Sc2Ga2SiO8 (C2/m) by MACE-MPA-0 (machine-learned potential) (remark: without LO-TO splitting) -> highest optical phonon frequency at Γ 815 cm-1
rhombohedral Bi2P2Se3 (#166) by RPBE (remark: without LO-TO splitting) -> highest optical phonon frequency at Γ 346 cm-1
trigonal SbBAs2 (#164) by rev-vdW-DF2 (remark: without LO-TO splitting) -> highest optical phonon frequency at Γ 770 cm-1
trigonal Al4PAs2Sb (#156) by DFT (PBEsol) (remark: without LO-TO splitting) -> highest optical phonon frequency at Γ 418 cm-1
tetragonal RuIrGeSi (#99) by SevenNet-0 (machine-learned potential) (remark: doubtful: it relaxed to a cell whose proportions differ from the given one's by over 8%; without LO-TO splitting) -> highest optical phonon frequency at Γ 390 cm-1
rhombohedral SbAs (#160), strained +3% in shear between [11-20] and [0001] by SevenNet-l3i5 (machine-learned potential) (remark: without LO-TO splitting) -> highest optical phonon frequency at Γ 191 cm-1
tetragonal RuFeAl2 (#123) by SevenNet-0 (machine-learned potential) (remark: without LO-TO splitting) -> highest optical phonon frequency at Γ 328 cm-1
cubic LiMgPdAu (#216) by DFT (PBEsol) (remark: doubtful; without LO-TO splitting) -> highest optical phonon frequency at Γ 432 cm-1
cubic Mg2PtGa (#216) by SevenNet-0 (machine-learned potential) (remark: without LO-TO splitting) -> highest optical phonon frequency at Γ 264 cm-1
orthorhombic InAlAsSb (#25), (001) plane strained biaxially by +0.5% by PET-MAD-S 1.6 (machine-learned potential) (remark: without LO-TO splitting) -> highest optical phonon frequency at Γ 324 cm-1
Pb2CuO3 (Immm) by MACE-MPA-0 (machine-learned potential) (remark: without LO-TO splitting) -> highest optical phonon frequency at Γ 462 cm-1
elpasolite Cs2AgInCl6 by DFT (PBE) (remark: without LO-TO splitting) -> highest optical phonon frequency at Γ 255 cm-1 [measured: highest zone-centre phonon 298 cm⁻¹ (powder, Raman spectroscopy)]
orthorhombic Al3AsSb2 (#44) by DFT (PBEsol) (remark: without LO-TO splitting) -> highest optical phonon frequency at Γ 343 cm-1
In2AlAs2Sb (Imm2), +2% uniaxial strain along [001] by CHGNet 0.3.0 (machine-learned potential) (remark: without LO-TO splitting) -> highest optical phonon frequency at Γ 244 cm-1
tetragonal Fe7IrMnNi5 (#99) by MACE-MPA-0 (machine-learned potential) (remark: without LO-TO splitting) -> highest optical phonon frequency at Γ 248 cm-1
monoclinic GeSn2N4 (#6) by DFT (PBEsol) (remark: without LO-TO splitting) -> highest optical phonon frequency at Γ 831 cm-1
tetragonal SnCdSe2 (#123) by DFT (PBEsol) (remark: without LO-TO splitting) -> highest optical phonon frequency at Γ 129 cm-1
HfZr3Se8 (P-3m1) by r2SCAN+rVV10 (remark: without LO-TO splitting) -> highest optical phonon frequency at Γ 260 cm-1
Ag2CuSn (P-6m2) by PET-MAD-S 1.6 (machine-learned potential) (remark: without LO-TO splitting) -> highest optical phonon frequency at Γ 200 cm-1
Na2BaNCl (P4/mmm) by DFT (PBEsol) (remark: without LO-TO splitting) -> highest optical phonon frequency at Γ 385 cm-1
trigonal BaCd2P2 (#164) by DFT (PBEsol) (remark: without LO-TO splitting) -> highest optical phonon frequency at Γ 257 cm-1 [measured: highest zone-centre phonon 262 cm⁻¹ (powder, Raman)]
rhombohedral ZrNbCSi (#160) by MACE-MPA-0 (machine-learned potential) (remark: without LO-TO splitting) -> highest optical phonon frequency at Γ 467 cm-1
cubic NaLiV4O8 (#216) by PET-OMat-S (machine-learned potential) (remark: without LO-TO splitting) -> highest optical phonon frequency at Γ 637 cm-1
rhombohedral GaBAsP (#160) by r2SCAN+rVV10 (remark: without LO-TO splitting) -> highest optical phonon frequency at Γ 718 cm-1
monoclinic LiAsSe2 (#12), C2/m symmetry prior to optimization by DFT (PBEsol) (remark: without LO-TO splitting) -> highest optical phonon frequency at Γ 263 cm-1
triclinic Si2GeN4 (#1), under uniaxial strain of +0.5% in the [010] direction by DFT (PBEsol) (remark: without LO-TO splitting) -> highest optical phonon frequency at Γ 998 cm-1
MgCuPCl (I-4m2) by PET-MAD-S 1.6 (machine-learned potential) (remark: without LO-TO splitting) -> highest optical phonon frequency at Γ 405 cm-1
hexagonal SnSSe (#186), +1.5% biaxial strain in (0001), no Poisson relaxation by PBE+D3 (remark: without LO-TO splitting) -> highest optical phonon frequency at Γ 303 cm-1
ScAlN2 (P3m1), on the lattice of AlGaN2 by r2SCAN meta-GGA (remark: without LO-TO splitting) -> highest optical phonon frequency at Γ 800 cm-1
rhombohedral Li4NiHg2Sn (#160) by DFT (PBEsol) (remark: without LO-TO splitting) -> highest optical phonon frequency at Γ 407 cm-1
rhombohedral BaAg2Pb (#166) by PET-OMat-S (machine-learned potential) (remark: without LO-TO splitting) -> highest optical phonon frequency at Γ 107 cm-1
WMoSe4, sheet, +0.75% in-plane uniaxial strain perpendicular to the shortest lattice vector by Stillinger-Weber (force field) (remark: without LO-TO splitting) -> highest optical phonon frequency at Γ 392 cm-1